1. trigonal Mg₄SnSiO₈ (P3m1, #156), -1% uniaxial strain along [1-100]: DFT (r2SCAN) computed band-gap energy 3.69 eV
2. paramontroseite VO₂, -2.4% biaxial strain in the (010) plane: DFT (r2SCAN) magnetization M 0.33 Bohr magnetons per atom
3. monoclinic PbSn₄O₉ (C2, #5): DFT (PBEsol) volume 15.6 Å³/atom
4. t-ZrO₂, +1.5% shear strain between [001] and [110]: HSEsol computed band-gap energy 5.66 eV; vs measured: unstrained ZrO2 (tetragonal, P42/nmc): band gap 5.8 eV
5. tetragonal Cu₃SbTe₄ (I4̄2m, #121): PET-OMat-S (machine-learned potential) (remark: without LO-TO splitting) top zone-centre optical mode 172 cm^-1
6. monoclinic NbIr₂ (C2/m, #12), on the lattice of CrIr2: DFT (LDA) density of states N(E) averaged over approximately EF ± 0.2 eV 0.813 states/eV per atom
7. Co2Pt4AuCu (P4mm), +3% biaxial strain in the (110) plane, other dimensions held: PBEsol+DMFT computed band-gap energy 0.00 eV
8. trigonal MoIr₃Si₅ (P3m1, #156): PET-OMat-S (machine-learned potential) E_f -0.43 eV/atom
9. SrBiFeZrO6 (R3): hybrid DFT (HSE06) (remark: not the ground state) E_f -2.38 eV/atom
10. gupeiite (Fe₃Si), -1.2% uniaxial strain along [001]: DFT (r2SCAN) magnetization M 1.70 Bohr magnetons per atom; vs measured: unstrained Fe3Si (Fm-3m): saturation moment per atom 1.2 μB (saturation magnetization)
11. triclinic C₆H₁₀ClNO₂ (P1̄, #2): rVV10 volume 9.0 Å³/atom
12. cubic La₂Ni₂O₇ (Fd3̄m, #227): DFT (r2SCAN) harmonic average of the effective mass of holes over crystal directions 2.206 mₑ, arithmetic mean of the Voigt and Reuss shear moduli 80.39 GPa, VRH Young's modulus 209.6 GPa, C11 257.6 GPa, C12 137.6 GPa
13. triclinic AlAsSSe₃ (P1, #1): TASK computed minimum direct band gap 1.896 eV
14. tetragonal BaPbTa₂O₆ (P4/mmm, #123), -2% biaxial strain in the (001) plane: MACE-MPA-0 (machine-learned potential) E_strained − E_unstrained 12.16 meV per atom, mean biaxial stress (tension positive) -7.347 GPa
15. beta-AgGaO₂, +1% biaxial strain in the (100) plane: DFT (PBEsol) onset of the high-absorption region (α ≥ 10/μm) 2.676 eV, reflectance at 589 nm 15.87 %, refractive index at 589 nm 2.243, k at 589 nm 0.383, refractive index at 193 nm 1.897, k at 193 nm 0.757
16. trigonal BaHfPd₂Sb₂ (P3̄m1, #164): MACE-MPA-0 (machine-learned potential) C44 33.37 GPa, Voigt-Reuss-Hill Poisson ratio ν_VRH 0.304, isotropic aggregate VP 3.384 km s⁻¹, transverse acoustic velocity vT in polycrystalline form 1.795 km s⁻¹, elastic-constant Debye temperature TD 204.0 K